Computed values

We ran HSE06 on RbKPb2O3 (space group R32) and found that its calculated E_g (direct) is 2.64 eV, its ρ is 5.78 g cm⁻³ and its energy relative to competing phases is 21 meV/atom. When KNa(IO3)2 (space group R3) is calculated with r2SCAN, the calculated E_g (direct) is 3.42 eV. When Na2CdSnO4 (space group P2/m) is calculated with HSE06, the calculated E_g (direct) is 2.84 eV. We ran HSE06 on Na2PtO2 (space group Immm) and found that its calculated E_g (direct) is 3.26 eV. When Ta2O3BrCl3 (space group C2/m) is calculated with HSE06, the calculated E_g (direct) is 3.58 eV. When KBr3 (space group C2/c) is calculated with r²SCAN+rVV10, the calculated E_g (direct) is 2.44 eV. We ran HSE06 on Ba3Br5F (space group Amm2) and found that its calculated E_g (direct) is 5.05 eV. When chalcopyrite AgGaSe2 is calculated with r²SCAN+rVV10, the calculated E_g (direct) is 0.85 eV. In experiments on it, the band gap is 1.83 eV (chalcopyrite, 300 K). We ran HSE06 on PbY2I2 (space group P-3m1) and found that its calculated E_g (direct) is 0.92 eV. We ran HSE06 on Na2HgS2 (space group P2_1/c) and found that its calculated E_g (direct) is 3.07 eV. We ran HSE06 on Lu2O2S (space group P-3m1) and found that its calculated E_g (direct) is 4.29 eV. In experiments on Lu2O2S (P-3m1), the band gap is 4.48 eV (powder, diffuse reflectance). When RbSbCl6 (space group R-3) is calculated with HSE06, the calculated E_g (direct) is 3.39 eV. When K4HgP2 (space group R-3m) is calculated with HSE06, the calculated E_g (direct) is 1.77 eV. When BiTaOF6 (space group P21) is calculated with HSE06, the calculated E_g (direct) is 5.98 eV and the calculated E_g (with SOC) is 4.91 eV. When Na4SrP2 (space group R-3m) is calculated with HSE06, the calculated E_g (direct) is 1.56 eV. We ran PBEsol on BaGa2O4 (space group I-4) and found that its calculated E_g (direct) is 3.32 eV. When Ge(OH)F (space group P212121) is calculated with HSE06, the calculated E_g (direct) is 4.41 eV. When PbPtF6 (space group R-3m) is calculated with HSE06, the calculated E_g (direct) is 4.36 eV. We ran HSE06 on CsRb3NaH5 (space group P4/nmm) and found that its calculated E_g (direct) is 3.91 eV. When SrTaF7 (space group P2_1/m) is calculated with HSE06, the calculated E_g (direct) is 7.98 eV. We ran HSE06 on As2Te2Se (space group R-3m) and found that its calculated E_g (direct) is 0.94 eV. When AlSiP (space group Imm2) is calculated with HSE06, the calculated E_g (direct) is 2.04 eV, the ρ is 2.32 g cm⁻³ and the energy relative to competing phases is 109 meV/atom. We ran HSE06 on IrTeI (space group C2/m) and found that its calculated E_g (direct) is 1.34 eV. When ZnBeSe2 (space group Pmc21) is calculated with HSE06, the calculated E_g (direct) is 3.42 eV, the ρ is 4.83 g cm⁻³ and the energy relative to competing phases is 27 meV/atom. We ran r2SCAN on Rb2TiP2 (space group Ibam) and found that its calculated E_g (direct) is 0.65 eV. We ran HSE06 on BN (space group R-3m) and found that its calculated E_g (direct) is 5.36 eV. In experiments on BN (hexagonal (layered), P63/mmc), the smallest direct gap is 6.42 eV (film, 300 K, photocurrent excitation spectroscopy). We ran HSE06 on Tl4CaF6 (space group R-3) and found that its calculated E_g (direct) is 4.73 eV. We ran HSE06 on CaBi2TiO6 (space group R3) and found that its calculated E_g (direct) is 4.27 eV, its ρ is 7.03 g cm⁻³ and its energy relative to competing phases is 68 meV/atom. When ZnGaSiAs3 (space group Cm) is calculated with HSE06, the calculated E_g (direct) is 1.12 eV. When MnCl3 (space group R3) is calculated with HSE06, the calculated E_g (direct) is 1.55 eV. We ran HSE06 on Tl2Cu2TiTe4 (space group C222) and found that its calculated E_g (direct) is 1.41 eV. When Ba2Be3N3Cl (space group P321) is calculated with HSE06, the calculated E_g (direct) is 0.82 eV.